{"formula": "Hf3La4O12", "sg": "R-3, no. 148", "xc": "DFT (r2SCAN)", "computed band gap [eV]": 4.81}
{"formula": "Cu5Ga9Se16", "sg": "P-4m2, no. 115", "xc": "hybrid DFT (HSE06)", "computed band gap [eV]": 1.15}
{"formula": "Ba2O8Sn3", "sg": "C2/m, no. 12", "xc": "DD-r2SCANH with spin-orbit coupling", "computed band gap [eV]": 5.26}
{"formula": "Ti3P-type GeLa3", "xc": "DFT (r2SCAN)", "computed band gap [eV]": 0.00}
{"formula": "Hf2N (dihafnium nitride)", "sg": "Pnnm, no. 58", "case": "treated as non-magnetic", "xc": "DFT (r2SCAN)", "computed band gap [eV]": 0.00}
{"formula": "VCl3·6H2O", "sg": "R-3c, no. 167", "xc": "r2SCAN+rVV10", "computed band gap [eV]": 1.33}
{"formula": "YInO3 (yttrium indium oxide)", "sg": "Ibca, no. 73", "measured": "YInO3 (P63cm): band gap = 3.8 eV (powder, diffuse reflectance edge)", "xc": "hybrid DFT (HSE06)", "computed band gap [eV]": 3.65}
{"formula": "Al10MgO16", "sg": "R3m, no. 160", "xc": "hybrid DFT (HSE06)", "computed band gap [eV]": 6.57}
{"formula": "Mg15S8Se8Sn", "sg": "Fmm2, no. 42", "xc": "r2SCANh", "computed band gap [eV]": 2.28}
{"formula": "BaTi4O9", "sg": "Pmmn", "measured": "band gap = 3.7 eV", "xc": "TASK", "computed band gap [eV]": 3.63}
{"formula": "MgAl2O4", "sg": "Imma", "xc": "hybrid DFT (HSE06)", "computed band gap [eV]": 6.34}
{"formula": "ZnGa2S4 (zinc thiogallate)", "sg": "P-42m, no. 111", "xc": "hybrid DFT (HSE06)", "computed band gap [eV]": 3.17}